{"formula": "rhombohedral YInSe2", "sg": "R3m", "xc": "HSE06", "volume [Å³ per atom]": 28.9}
{"formula": "orthorhombic LaBiIn2O6", "sg": "Pmn2_1", "xc": "r²SCAN", "volume [Å³ per atom]": 13.9}
{"formula": "NbWB", "sg": "Cmcm", "xc": "r²SCAN", "volume [Å³ per atom]": 12.9}
{"formula": "orthorhombic BaAg2GeS4", "sg": "I222", "xc": "r²SCAN", "volume [Å³ per atom]": 23.9, "measured": "BaAg2GeS4 (I-42m): volume 23.36 Å³/atom (diffraction)"}